Computed values

RbW2O6 (Fd-3m)
functional: PET-OMAD-S (machine-learned potential)
volume: 15.3 Å^3/atom

Cd5Se2Te3 (No. 119), under 1 GPa pressure
functional: DFT-PBE
hole effective mass (harmonic mean over directions): 0.137 m₀

ZnTe (F-43m), -1.5% biaxial strain in the (001) plane
functional: DFT-PBE
volume: 29.0 Å^3/atom
experimental value: unstrained ZnTe (F-43m): volume 28.22 Å³/atom (diffraction)

Heusler MnCo2Si (Fm-3m)
functional: DFT-PBE
volume: 11.2 Å^3/atom
experimental value: volume 11.09 Å³/atom (diffraction)

BiVS4 (P2/m), +1.5% uniaxial strain along [010], other dimensions held
functional: PBE+D3(BJ)
remark: doubtful: the average over energy may be far from the value at the Fermi level itself, and can even change the other way
electronic density of states near the Fermi level (within about 0.2 eV): 0.363 states/eV per atom

CuIn (P4/mmm), started as Cmmm
functional: DFT-PBEsol
D_calc: 8.868 g/cm3
average nearest-neighbor distance: 2.817 Å
lattice parameter a: 3.005 Å
c: 3.698 Å
d_min(Cu–any atom): 2.817 Å

ScGaP2O8 (No. 81), +1% biaxial strain parallel to (001)
functional: DFT-PBEsol
E_strained − E_unstrained: 0.225 meV atom⁻¹
avg. in-plane stress (+ = tension): 0.244 GPa

CdZnO2 (No. 160), -1% biaxial strain parallel to (11-20)
functional: DFT-PBE
E_strained − E_unstrained: 1.521 meV atom⁻¹
avg. in-plane stress (+ = tension): -1.528 GPa

VO2(B) (C2/m), +2% biaxial strain in the (100) plane
functional: MACE-MPA-0 (machine-learned potential)
E_strained − E_unstrained: 6.020 meV atom⁻¹
avg. in-plane stress (+ = tension): 3.927 GPa

Cu2NiSe3 (No. 187), under 1.5 GPa pressure
functional: DFT-PBEsol
remark: doubtful: the smearing may have much effect on the result
maximum local spin moment: 0.006 μ_B

LaYAl2O6 (No. 123)
functional: DFT-PBE
volume: 10.7 Å^3/atom

K2NiF4-type Sr2MnO4
functional: SevenNet-l3i5 (machine-learned potential)
volume: 13.4 Å^3/atom
experimental value: volume 12.80 Å³/atom (diffraction)

beta-Ge3N4
functional: DFT-PBEsol
lowest zone-centre optic mode frequency (negative when imaginary): 105.6 cm-1
orientationally averaged electronic relative permittivity εr,∞: 5.123
directionally averaged long-wavelength refractive index: 2.264
extraordinary minus ordinary refractive index: 0.029
experimental value: Ge3N4 (Fd-3m): refractive index 2.4 (Brillouin scattering combined with laser ultrasonics)

KCrF3 (No. 221)
functional: DFT-PBEsol
lattice parameter a: 4.123 Å
D_calc: 3.508 g/cm3
average nearest-neighbor distance: 2.232 Å
minimum first-shell coordination distance d_min of F: 2.062 Å
d_max from F to its first coordination shell: 2.062 Å

B1 PbTe, +1.2% strain applied along the [001] axis
functional: CHGNet 0.3.0 (machine-learned potential)
volume: 35.6 Å^3/atom
experimental value: unstrained PbTe (Fm-3m): volume 33.60 Å³/atom (diffraction)

AgCu4 (No. 12), +1% biaxial strain parallel to (100)
functional: DFT-r2SCAN
electronic density of states near the Fermi level (within about 0.2 eV): 0.290 states/eV per atom
E_strained − E_unstrained: 0.887 meV atom⁻¹
avg. in-plane stress (+ = tension): 0.978 GPa

Na2NbOsO6 (No. 148)
functional: MACE-MPA-0 (machine-learned potential)
Hill shear modulus: 51.88 GPa
Hill-averaged Young's modulus: 138.1 GPa
elastic stiffness constant C11: 224.9 GPa
elastic stiffness constant C12: 89.66 GPa
elastic stiffness constant C13: 101.5 GPa
elastic stiffness constant C33: 189.4 GPa

W2SSe3, sheet
functional: HSE06@PBE
remark: doubtful
ionization potential: 5.55 eV

W2Sn2SeTe7 (No. 156)
functional: PW91
remark: doubtful: it includes the strain energy of another functional's geometry
E_f: -0.01 eV atom⁻¹

HfZrTi2O8 (No. 12)
functional: DFT-PBE
remark: doubtful: it includes the strain energy of another functional's geometry
E_f: -3.08 eV atom⁻¹

CdMn3Se4 (P3m1), +1.6% biaxial strain in the (0001) plane
functional: DFT-PBE
computed E_gap: 0.21 eV

NaInI2O6 (No. 7)
functional: PBE+rVV10L
remark: doubtful: it includes the strain energy of another functional's geometry
E_f: -0.74 eV atom⁻¹

Ni2GaAs (No. 31)
functional: DFT-PBE
electronic density of states near the Fermi level (within about 0.2 eV): 0.392 states/eV per atom

TiMoAl4 (P2/c)
functional: DFT (LDA)
remark: doubtful: it includes the strain energy of another functional's geometry
E_f: -0.24 eV atom⁻¹

MgZn2SeTe2 (Imm2), -0.8% biaxial strain in the (001) plane
functional: DFT-PBEsol
volume: 27.4 Å^3/atom

W4STe7 (No. 6)
functional: HSE06@PBE
computed direct band gap: 1.076 eV

GeBi2Te4 (No. 119)
functional: DFT-HSE06
remark: doubtful: the step to a band edge, which was taken from another method's bands, may not hold here
computed E_gap: 0.00 eV
experimental value: GeBi2Te4 (R-3m): band gap 0.2 eV

InGaAlAs3 (Fdd2)
functional: PBE+D3(BJ)
conduction-band effective mass: 0.05 m₀

MnFe2 (No. 12), -2.25% strain applied along the [100] axis
functional: DFT-PBEsol
remark: doubtful
volume: 10.2 Å^3/atom

MgZnO2 (R-3m), +4.5% uniaxial strain along [0001]
functional: DFT-PBE
E_strained − E_unstrained: 15.98 meV atom⁻¹
applied uniaxial stress (σ > 0 for tension): 11.90 GPa

Cu2Se (No. 224)
functional: DFT-PBEsol
volume: 22.7 Å^3/atom
experimental value: Cu2Se (F-43m): volume 16.60 Å³/atom (diffraction)

chalcopyrite ZnSnAs2
functional: PET-MAD-S 1.6 (machine-learned potential)
volume: 25.3 Å^3/atom
experimental value: volume 25.04 Å³/atom (diffraction)